{"compound": "orthorhombic FeCoPdNi", "space_group": "Pmmm, #47", "system": "+3% uniaxial deformation along [010]", "method": "GGA-PBEsol", "a-axis length [Å]": 3.508, "b-axis length [Å]": 3.694, "unit-cell parameter c [Å]": 3.672, "volumetric mass density [g cm⁻³]": 9.764, "mean NN distance [Å]": 2.539, "minimum first-shell distance around Pd [Å]": 2.539}
{"compound": "cubic IrCu", "space_group": "Pm-3m, #221", "method": "PET-OMat-S (machine-learned potential)", "formation energy from the elements [eV/atom]": 0.31}
{"compound": "trigonal Tl2AuInCl6", "space_group": "P-3m1, #164", "method": "MACE-MPA-0 (machine-learned potential)", "remark": "without LO-TO splitting", "highest phonon wavenumber at q = 0 (without LO–TO splitting) [1/cm]": 247}
{"compound": "cubic CaF2", "space_group": "Fm-3m, #225", "lab value": "formation enthalpy -290.2 kcal/mol (291 K, precipitated)", "method": "PBE+D3(BJ)", "remark": "doubtful: it includes the strain energy of another functional's geometry", "formation energy from the elements [eV/atom]": -4.00}
{"compound": "tetragonal Sr2Zr2Ni3O8", "space_group": "I4/mmm, #139", "method": "GGA-PBEsol", "a-axis length [Å]": 3.803, "unit-cell parameter c [Å]": 26.00, "volumetric mass density [g cm⁻³]": 5.844, "mean NN distance [Å]": 2.057}
{"compound": "zircon-type LuVO4", "space_group": "I41/amd, #141", "system": "+1.5% uniaxial deformation along [001]", "method": "GGA-PBE", "lowest Γ-point phonon frequency excluding acoustic modes (imaginary reported as negative) [1/cm]": 94.78}
{"compound": "trigonal SnSi5C6", "space_group": "P3m1, #156", "system": "under an applied pressure of 4.5 GPa", "method": "GFN1-xTB (tight binding)", "electron band mass [mₑ]": 0.73}
{"compound": "rhombohedral BaTiNi2Sb2", "space_group": "R3m, #160", "system": "+1% uniaxial deformation along [0001]", "method": "GGA-PBEsol", "mean atomic volume [Å³/atom]": 22.1}
{"compound": "rhombohedral Fe3GaO6", "space_group": "R3, #146", "system": "(0001) biaxial strain, ε = +0.5%", "method": "mBJ", "highest spin moment of any atom [μ_B]": 4.091}
{"compound": "InS", "space_group": "C2/m", "system": "+3% biaxial strain in the (010) plane", "lab value": "unstrained InS (Pnnm): volume 23.29 Å³/atom (diffraction)", "method": "PBE+D3(BJ)", "mean atomic volume [Å³/atom]": 23.9}
{"compound": "rhombohedral LiMg2Mn3O8", "space_group": "R3m, #160", "method": "r²SCAN", "highest spin moment of any atom [μ_B]": 3.280}
{"compound": "Rh2O3(III)-type In2O3", "system": "+1.5% shear, axes [100] and [001]", "method": "r²SCAN", "mean NN distance [Å]": 2.128, "minimum first-shell distance around O [Å]": 2.107, "maximum distance from O to its first-shell neighbors [Å]": 2.288}